Computed values

Calculations on the Zr-Au-Cu-Zn compound ZrAuCuZn (F-43m) with PET-OMat-S (machine-learned potential) (remark: without LO-TO splitting) yield a highest zone-center phonon frequency of 182 cm-1.
With DFT-HSE06, we obtain for the Ni-Co-Al compound NiCoAl (Cmcm) (remark: doubtful; without LO-TO splitting) a highest zone-center phonon frequency of 356 cm-1.
With MACE-MPA-0 (machine-learned potential), we obtain for In5AlAs2Sb4 (P3m1) (fixed Ga5AlAs2Sb4 cell) (remark: without LO-TO splitting) a highest zone-center phonon frequency of 353 cm-1.
Calculations on HfSiO4 (I41/amd) (+1.5% (001) biaxial strain) with DFT-r2SCAN (remark: without LO-TO splitting) yield a highest zone-center phonon frequency of 1007 cm-1. In the lab, unstrained HfSiO4 (I41/amd) shows a highest zone-centre phonon of 1018 cm⁻¹ (Raman spectroscopy).
Calculations on Al4NP2Sb (P-4m2) (+0.8% (110) biaxial strain) with DFT-HSE06 (remark: without LO-TO splitting) yield a highest zone-center phonon frequency of 503 cm-1.
With PET-OMAD-S (machine-learned potential), we obtain for indium gallium aluminum antimonide (InGa3Al2Sb6) (Cm) (remark: without LO-TO splitting) a highest zone-center phonon frequency of 311 cm-1.
Calculations on AlCoIrNi (Pmmm) with DFT-PBEsol (remark: without LO-TO splitting) yield a highest zone-center phonon frequency of 341 cm-1.
With DFT-PBEsol, we obtain for ordered CdBe2S2.5Se0.5 (R3m) (remark: without LO-TO splitting) a highest zone-center phonon frequency of 640 cm-1.